{"formula": "Fe2PtPd", "sg": "P4/mmm", "case": "+2.4% biaxial strain in the (001) plane", "xc": "EAM (force field)", "remark": "without LO-TO splitting", "top zone-centre optical mode [cm^-1]": 253}
{"formula": "Ga3Al2Bi3Sb2", "sg": "C2, monoclinic", "case": "+2.4% (001) biaxial strain, out-of-plane dimension fixed", "xc": "DFT-PBEsol", "remark": "without LO-TO splitting", "top zone-centre optical mode [cm^-1]": 274}
{"formula": "ZnHfN2", "sg": "I41/amd", "xc": "PET-OMat-S (machine-learned potential)", "remark": "without LO-TO splitting", "top zone-centre optical mode [cm^-1]": 563}
{"formula": "LaIrGa3", "sg": "I4mm, tetragonal", "xc": "DFT-HSE06", "remark": "without LO-TO splitting", "top zone-centre optical mode [cm^-1]": 230}
{"formula": "Hf5Ga2C3", "sg": "R-3m, rhombohedral", "case": "pressure: 8 GPa", "xc": "DFT-r2SCAN", "remark": "without LO-TO splitting", "top zone-centre optical mode [cm^-1]": 653}
{"formula": "Ta4SiC2As", "sg": "P-6m2", "xc": "PET-OMat-S (machine-learned potential)", "remark": "without LO-TO splitting", "top zone-centre optical mode [cm^-1]": 631}
{"formula": "InGa3NAs3", "sg": "Pm, monoclinic", "xc": "DFT-r2SCAN", "remark": "without LO-TO splitting", "top zone-centre optical mode [cm^-1]": 549}
{"formula": "PtZnAg2", "sg": "P-6m2, hexagonal", "xc": "SevenNet-0 (machine-learned potential)", "remark": "without LO-TO splitting", "top zone-centre optical mode [cm^-1]": 191}
{"formula": "Y2RuNi", "sg": "P4/mmm, tetragonal", "xc": "DFT-PBEsol", "remark": "without LO-TO splitting", "top zone-centre optical mode [cm^-1]": 223}
{"formula": "ZrNi5", "sg": "Cmmm", "case": "+1.6% uniaxial strain along [010], other dimensions held", "xc": "DFT-PBEsol", "remark": "without LO-TO splitting", "top zone-centre optical mode [cm^-1]": 256}
{"formula": "Rb2Ca2SbBi", "sg": "P4mm, tetragonal", "case": "uniaxial [100] strain of -1.5%", "xc": "DFT-r2SCAN", "remark": "without LO-TO splitting", "top zone-centre optical mode [cm^-1]": 198}
{"formula": "InAlB2As4", "sg": "Pmm2", "xc": "DFT-PBEsol", "remark": "without LO-TO splitting", "top zone-centre optical mode [cm^-1]": 587}
{"formula": "MAX-phase Ti2GeC", "xc": "DFT-r2SCAN", "remark": "without LO-TO splitting", "top zone-centre optical mode [cm^-1]": 627}
{"formula": "dihafnium sulfide", "sg": "P63/mmc, hexagonal", "xc": "DFT-r2SCAN", "remark": "without LO-TO splitting", "top zone-centre optical mode [cm^-1]": 317}
{"formula": "AgAlSe2O8", "sg": "C2/m", "xc": "DFT-PBEsol", "remark": "without LO-TO splitting", "top zone-centre optical mode [cm^-1]": 927}
{"formula": "VZrPtS6", "sg": "P3m1, trigonal", "xc": "r2SCAN+D3(BJ)", "remark": "without LO-TO splitting", "top zone-centre optical mode [cm^-1]": 374}
{"formula": "GeP", "sg": "R3m", "xc": "optB88-vdW", "remark": "without LO-TO splitting", "top zone-centre optical mode [cm^-1]": 361, "observed": "GeP (C2/m): highest zone-centre phonon = 375 cm⁻¹ (single crystal, polarised Raman)"}
{"formula": "NaLi2BiI6", "sg": "R3, rhombohedral", "case": "+3% (0001) biaxial strain, out-of-plane dimension fixed", "xc": "DFT-r2SCAN", "remark": "without LO-TO splitting", "top zone-centre optical mode [cm^-1]": 179}
{"formula": "AgCr2BiCl8", "sg": "I422", "xc": "DFT-PBEsol", "remark": "not the ground state; without LO-TO splitting", "top zone-centre optical mode [cm^-1]": 313}
{"formula": "Nb3Ru", "sg": "P4/mmm, tetragonal", "xc": "DFT-r2SCAN", "remark": "without LO-TO splitting", "top zone-centre optical mode [cm^-1]": 242}
{"formula": "AlPdAu6", "sg": "I4/mmm", "xc": "PET-OMat-S (machine-learned potential)", "remark": "without LO-TO splitting", "top zone-centre optical mode [cm^-1]": 194}
{"formula": "LiScCuAl", "sg": "F-43m, cubic", "xc": "DFT-PBEsol", "remark": "without LO-TO splitting", "top zone-centre optical mode [cm^-1]": 420}
{"formula": "niobium monoarsenide", "sg": "I41md, tetragonal", "case": "biaxially strained by +2% in the (110) plane", "xc": "vdW-DF3-opt2", "remark": "without LO-TO splitting", "top zone-centre optical mode [cm^-1]": 266, "observed": "unstrained NbAs (body-centred tetragonal, non-centrosymmetric (C4v), I41md): highest zone-centre phonon = 275 cm⁻¹ (single crystal, 300 K, Raman spectroscopy)"}
{"formula": "GaBNAs", "sg": "P-6m2, hexagonal", "xc": "rev-vdW-DF2", "remark": "without LO-TO splitting", "top zone-centre optical mode [cm^-1]": 911}